At the vdW-DF-cx level, Ni31Si12 (space group #150) shows a spin moment of nickel of 0.00 μB.
Measurements on NiS2 (Pa-3) find an ordered moment of 1.17 μB (for Ni). According to AM05, pyrite-type NiS2 (space group Pa-3) has a spin moment of nickel of 0.00 μB.
In the lab, Ba2NiWO6 (Fm-3m) shows an ordered moment of 2.3 μB (perovskite, for Ni, neutron diffraction). At the r²SCAN0 level, double perovskite barium nickel tungstate shows a spin moment of nickel of 1.78 μB.
In the lab, NaNiO2 (C2/m) shows an ordered moment of 1 μB (monoclinic Jahn-Teller distorted layered structure, powder, for Ni, neutron diffraction). According to AM05, O'3-sodium nickel dioxide (space group #12) has a spin moment of nickel of 0.62 μB.
Measurements on NiCO3 (R-3c) find an ordered moment of 1.9 μB (for Ni, at 4.5 K, by neutron diffraction, on a powder). According to BEEF-vdW, calcite-type nickelous carbonate has a spin moment of nickel of 1.58 μB.
At the PBE0 level, dwornikite (NiSO4·H2O) shows a spin moment of nickel of 1.75 μB.
As measured, NiTa2O6 (P42/mnm) has an ordered moment of 1.6 μB (for Ni, 1.5 K, neutron powder diffraction). According to RPBE, trirutile nickel tantalate has a spin moment of nickel of 1.58 μB.
At the revPBE+D3 level, Li3NiCoMnO6 (space group #5) shows a spin moment of nickel of 1.49 μB and a spin moment of manganese of 2.42 μB.